cadmium diarsenide (CdAs₂) (I4₁22, No. 98), (001) biaxial strain, ε = +2%
functional: PET-OMAD-S (machine-learned potential)
cell volume per atom: 25.3 Å3/atom

GeSi₂O₆ (C222, No. 21), -0.5% axial strain in the [100] direction
functional: PBEsol
cell volume per atom: 14.6 Å3/atom

TiNbRu₄IrAl₃ (Amm2, No. 38), (100) biaxial strain, ε = -0.75%
functional: PBEsol
remark: doubtful
mean density of states in a window of roughly ±0.2 eV centred on E_F: 0.396 states/eV per atom

AuCu₃As₂ (P-4m2, No. 115)
functional: SCAN
remark: doubtful: it includes the strain energy of another functional's geometry
E_f: 0.05 eV per atom

Co4N (Pm-3m)
functional: r²SCAN
mean density of states in a window of roughly ±0.2 eV centred on E_F: 0.971 states/eV per atom
spin polarisation of the electronic states near the Fermi level: -79.53 %
G_H: 69.50 GPa
VRH Young's modulus: 189.5 GPa
stiffness matrix element C11: 428.1 GPa
stiffness matrix element C12: 132.1 GPa

InCuOTe (Pmm2, No. 25)
functional: PBEsol
mean density of states in a window of roughly ±0.2 eV centred on E_F: 0.308 states/eV per atom
average Fermi velocity: 4.175 10⁵ m/s

clausthalite (lead selenide), -2% axial strain in the [111] direction
functional: HSE06@PBE
calculated minimum direct band gap: 0.725 eV
lab value: unstrained PbSe (rocksalt, Fm-3m): smallest direct gap = 0.29 eV (300 K, direct)

Hf5CN4 (R-3m)
functional: LDA
mean density of states in a window of roughly ±0.2 eV centred on E_F: 0.274 states/eV per atom

LaBiAl₂O₆ (P4₂/mcm, No. 132), (001) biaxial strain, ε = -2%
functional: PBEsol
cell volume per atom: 10.5 Å3/atom

YScAl₂N₄ (R-3m, No. 166)
functional: LDA
electron effective mass: 0.31 m0

orthorhombic tridymite (SiO2) (C2221), +1.5% biaxial strain in the (001) plane
functional: PBE
calculated minimum direct band gap: 5.571 eV
lab value: unstrained SiO2 (P42/mnm): optical gap = 8.75 eV (single crystal, 290 K, optical absorption threshold)

wurtzite CdS (P63mc), +1% uniaxial strain along [11-20]
functional: Stillinger-Weber (force field)
energy relative to the unstrained structure: 0.799 meV/atom
uniaxial normal stress (compression negative): 1.028 GPa

molybdenum disulfide (MoS₂), 2D sheet, uniaxially strained by -0.5% along a shortest lattice vector
functional: PBEsol
remark: doubtful
direction-averaged hole mass m_h (harmonic mean): 0.560 m0

ordered Si₀.₅Ge₀.₅ (P-6m2, No. 187), (10-10) biaxial strain, ε = -1%
functional: Tersoff (force field)
remark: without LO-TO splitting
highest Γ-point phonon frequency: 515 cm-1
lab value: Si0.5Ge0.5 (diamond-type random alloy, Fd-3m): highest zone-centre phonon = 490 cm⁻¹ (film, 300 K, Raman scattering)

Ti₂HfO₅ (Cm, No. 8)
functional: PBE
mean density of states in a window of roughly ±0.4 eV centred on E_F: 0.344 states/eV per atom

ordered MgSn₀.₅Si₀.₅O₃ (R3, No. 146), +3.6% axial strain in the [0001] direction
functional: PBE
cell volume per atom: 10.6 Å3/atom

ordered In₀.₁₂₅Ga₀.₈₇₅P (P3m1, No. 156), (0001) biaxial strain, ε = +2%
functional: LDA
electron effective mass: 0.17 m0

hafnium diselenide (HfSe₂), 2D sheet, in-plane ε_xx = ε_yy = +0.8%
functional: PBE
ionization potential: 5.83 eV

MgCdZnS3 (P3m1)
functional: HSE06@PBE
calculated band gap: 2.63 eV

Ca₆Cr₅O₁₅ (P1, No. 1)
functional: PBE+U
maximum spin magnetic moment on a single atom: 2.850 μ_B

HfNi₁₂Ga₃ (P4/mmm, No. 123)
functional: r²SCAN
magnetization M: 0.16 μB per atom

CdCl2-type cobalt chloride (R-3m, No. 166), +1.6% [11-20] uniaxial strain, lateral dimensions fixed
functional: vdW-DF-cx
calculated band gap: 0.00 eV
lab value: unstrained CoCl2 (R-3m): optical gap = 3.35 eV (single crystal, charge-transfer absorption edge)

TaPtS₄, 2D sheet, in-plane ε_xx = ε_yy = +4.5%
functional: r²SCAN
WF: 5.48 eV

ordered In₀.₅Ga₁.₅O₃ (R3, No. 146), under biaxial strain of -2.4% in the (0001) plane, other dimensions fixed
functional: PET-OMAD-S (machine-learned potential)
energy relative to the unstrained structure: 20.19 meV/atom
mean in-plane stress (negative in compression): -13.59 GPa